Calculated properties

Sc₂Co₂N₃Cl₃ (P-6m2, hexagonal) by HSEsol (remark: not the ground state) -> calculated energy band gap 0.0 eV
GaAlN2 (P4/mmm) by DFT (PBE) -> atomic volume 9 Å^3/atom
NaCl-type cesium iodide, (001) plane strained biaxially by -1.5% by MACE-MPA-0 (machine-learned potential) -> lowest ω_opt(Γ) (< 0 if imaginary) 58.85 cm⁻¹
Ga₄Se₃S (P3m1, trigonal), P3m1 ordering, 0% unlike pairs by DFT-LDA -> calculated energy band gap 0.7 eV
VTe₂ (vanadium ditelluride), freestanding sheet, in the unit cell of MoTe₂ by DFT (PBEsol) (remark: doubtful) -> density of electronic states g(E) within roughly 0.2 eV on either side of the Fermi level 0.451 states/eV per atom, electron spin polarization in an energy window around EF -14.70 %
Y₂SiGeO₇ (Cm, monoclinic), -3% [010] uniaxial strain, lateral dimensions fixed by r2SCAN meta-GGA -> energy difference ΔE with respect to the unstrained lattice 7.500 meV/atom, σ_uniaxial (tensile > 0) -5.441 GPa
CaBi₂O₄ (R3m, rhombohedral) by PBE0@PBE -> calculated smallest direct gap 3.651 eV
Ru₂FeNi (C2/m, monoclinic) by DFT (PBEsol) -> length of lattice vector a 8.425 angstrom, b-axis length 2.592 angstrom, cell parameter along the c axis 4.520 angstrom, crystal density 10.83 g/cc, average nearest-neighbour interatomic distance 2.542 angstrom, ∠(a, c) of the conventional cell 100.2 deg
Sc₄InN₅ (C2/m, monoclinic), ε_[001] = -0.8%, uniaxial by PET-OMat-S+D3(BJ) (machine-learned potential) -> atomic volume 11 Å^3/atom
MgH₂ (magnesium hydride) (P4₂/mnm, tetragonal), at a pressure of 16 GPa by DFT-LDA -> calculated energy band gap 3.4 eV
TaWMo (P3m1, trigonal) by DFT (PBE) -> atomic volume 17 Å^3/atom
CdCoO2 (R-3m) by LDA (VWN) (remark: doubtful: the average over energy may be far from the value at the Fermi level itself, and can even change the other way) -> density of electronic states g(E) within roughly 0.2 eV on either side of the Fermi level 0.954 states/eV per atom
cubic barium titanate by GW (G0W0 from LDA) -> calculated energy band gap 3.1 eV; vs expt.: band gap 3.41 eV (thermal gap from high-temperature equilibrium conductivity (above 600 C), conductivity minimum vs PO2)
Al3InP4 (P-43m), on the lattice of InGa3P4 by DFT (PBEsol) (remark: without LO-TO splitting) -> ω_max(Γ) 429 cm⁻¹
Sc₃CoC₄ (Immm, orthorhombic) by DFT (PBE) -> longest Co bond length in the first coordination shell 2.065 angstrom
TaNb2CN2 (C2), +3.6% biaxial strain in the (100) plane by DFT-LDA (remark: doubtful: the k-mesh, or the interpolation on it, may be too coarse) -> density of electronic states g(E) within roughly 0.2 eV on either side of the Fermi level 0.440 states/eV per atom
Sn4GeSi3 (Pm) by PW91 -> density of electronic states g(E) within roughly 0.2 eV on either side of the Fermi level 0.083 states/eV per atom
GeBi₂S₂Te₂ (R3m, rhombohedral), at a pressure of 0.5 GPa by rVV10 -> ΔV/V -1.299 %
LaSO (Cmce, orthorhombic) by MACE-MPA-0 (machine-learned potential) -> atomic volume 20 Å^3/atom; vs expt.: volume 19.43 Å³/atom (diffraction)
Ba₂TiTaO₆ (P4/mmm, tetragonal) by TPSS -> density of electronic states g(E) within roughly 0.2 eV on either side of the Fermi level 0.224 states/eV per atom
Li8PtO6 (R-3), at 10 GPa by PET-OMat-S (machine-learned potential) -> atomic volume 8 Å^3/atom
Ta₃CP₂ (Amm2, orthorhombic) by MACE-MPA-0 (machine-learned potential) (remark: doubtful: it relaxed to a cell whose proportions differ from the given one's by over 8%) -> enthalpy of formation -0.3 eV atom⁻¹
cubic CaTiO3 (Pm-3m) by r2SCAN meta-GGA -> atomic volume 11 Å^3/atom; vs expt.: CaTiO3 (Pnma): volume 11.18 Å³/atom (diffraction)
La₂FeAlO₆ (Fm-3m, cubic) by DFT-LDA -> density of electronic states g(E) within roughly 0.2 eV on either side of the Fermi level 0.446 states/eV per atom, electron spin polarization in an energy window around EF -99.97 %, maximum site-projected spin moment 0.810 μB